Simulation summary

CrB-type ZrPt was studied in r2SCAN+rVV10, where its volume equals 19 Å³/atom. In the lab, ZrPt (Pm-3m) shows a volume of 18.13 Å³/atom (diffraction).
Within r²SCAN, ScFe6Sn6 (space group P6/mmm) is found to have a volume of 17 Å³/atom.
Within HSE06, AuScS2 (space group R-3m) is found to have a volume of 23 Å³/atom.
Within r²SCAN, Nd4GeSe3 (space group I4/mmm, no. 139) is found to have a volume of 27 Å³/atom.